DFT results

## Ge₂SiS₆ [I2₁2₁2₁, #24]
r2SCAN+rVV10 results
density: 2.97 g/cm³
energy above competing phases: 2 meV/atom
cohesive energy: 4.00 eV/atom

## Hf₂MnIr [Fm3̄m, #225]
r2SCAN results
bulk modulus: 203 GPa

## Ag₂RhHfO₅ [C2/m, #12]
r2SCAN results
density: 6.99 g/cm³
energy above competing phases: 164 meV/atom
cohesive energy: 5.00 eV/atom

## MnFe₃In₄O₁₂ [P6̄m2, #187]
r2SCAN+U results
computed band gap: 0.76 eV

## CdInBiTe [Cmmm, #65]
r2SCAN+rVV10 results
energy of formation: -0.16 eV/atom

## LiMgMn₂Ge₂ [P4mm, #99]
r2SCAN results
bulk modulus: 55 GPa

## Mo₃Ag₂Si₅ [P4/nmm, #129]
r2SCAN results
energy of formation: -0.25 eV/atom

## GeTeSe [C2/c, #15]
r2SCAN+rVV10 results
energy of formation: -0.16 eV/atom

## Sc16PtGa6Al9 [Fm-3m]
r2SCAN results
net moment: 0.00 μB/atom

## Ni₂Hf₂Ti₃O₁₂ [Pc, #7]
r2SCAN+U results
volume: 11.0 Å³/atom

## Cu₄AuPO₄ [P1̄, #2]
r2SCAN+rVV10 results
remark: the magnetic order is undecided
largest atomic moment: 0.44 μB
magnetisation: 0.08 T
size of the spin polarisation at Fermi level: 0.00 %

## TiBO₃ [C2/c, #15]
r2SCAN results
net moment: 0.20 μB/atom

## Al₆TaV₃O₁₆ [P1̄, #2]
HSE06 results
computed least direct gap: 3.04 eV
density: 4.48 g/cm³
energy above competing phases: 10 meV/atom

## Sc₂ZrTaN₅ [P1̄, #2]
r2SCAN results
density: 6.99 g/cm³
energy above competing phases: 21 meV/atom
cohesive energy: 6.87 eV/atom

## La2Co4Cu5Ag [Cmmm]
PBEsol+DMFT at 600 K with a fixed double counting, paramagnetic results
mass enhancement by DMFT: 2.45
electronic heat capacity coefficient γ by DMFT, per formula unit: 121.5 mJ/(mol K²)
paramagnet's largest lasting local moment along one axis by DMFT: 0.91 μB

## Cd2AsSe4F [P21/m]
r2SCAN+rVV10 results
volume: 26.2 Å³/atom

## GeTeS [I2₁2₁2₁, #24]
r2SCAN+rVV10 results
density: 4.41 g/cm³
energy above competing phases: 36 meV/atom
cohesive energy: 3.40 eV/atom
measured: GeTeS (α): density = 5.1 g/cm³

## Cs₂LaF₅ [Pnma, #62]
PBE0 results
computed band gap: 9.25 eV

## Mo₄As₃ [C2/m, #12], compare: mixture
BEEF-vdW against the same mixture relaxed again results
energy in BEEF-vdW above the mixture of its competing phases: 144 meV per atom

## rutile VO₂ [P4₂/mnm, #136]
r2SCAN results
bulk modulus: 242 GPa
measured: VO2 (monoclinic M1, P21/c): bulk modulus = 194 GPa (single crystal, 300 K, single-crystal XRD equation of state)

## CoB2O4 [P1]
r2SCAN+U results
shear modulus: 103 GPa
Young's modulus: 259 GPa

## Ge₂Sb₂Te₅ [P3m1, #156]
r2SCAN+D4 results
remark: without spin-orbit coupling
computed band gap: 0.25 eV
measured: Ge2Sb2Te5 (amorphous): optical gap = 0.7 eV (approximate)

## RuO(NO₃)₂ [P4bm, #100]
r2SCAN+rVV10 results
largest atomic moment: 0.46 μB
lead of parallel spins over the best other order: -52 meV per magnetic atom

## Na2ZnSnO4 [I-42m]
r2SCAN results
net moment: 0.00 μB/atom

## Cs₂FeVSe₄ [P4₂22, #93]
r2SCAN+rVV10 results
volume: 30.6 Å³/atom

## Ag2HfGeO5 [Pna21]
r2SCAN results
density: 7.26 g/cm³
energy above competing phases: 39 meV/atom
cohesive energy: 5.25 eV/atom

## CuMnS₄ [P2₁/c, #14], (100)-oriented surface
r2SCAN results
surface energy: 0.39 J/m2

## BaMn₂Ge₄As₃ [Amm2, #38]
r2SCAN results
volume: 23.6 Å³/atom

## SrBiCoSbO₆ [Pbca, #61]
r2SCAN+U results
volume: 14.3 Å³/atom

## Cs₂PbZnO₄ [I4̄, #82], (100)-oriented surface
r2SCAN results
surface energy: 0.42 J/m2

## Mn2CrSbS6 [C2/c]
r2SCAN+rVV10 results
net moment: 1.10 μB/atom

## NiF3 [C2/c]
r2SCAN+U results
largest atomic moment: 1.00 μB
magnetisation: 0.27 T
size of the spin polarisation at Fermi level: 100 %
lead of parallel spins over the best other order: 6 meV per magnetic atom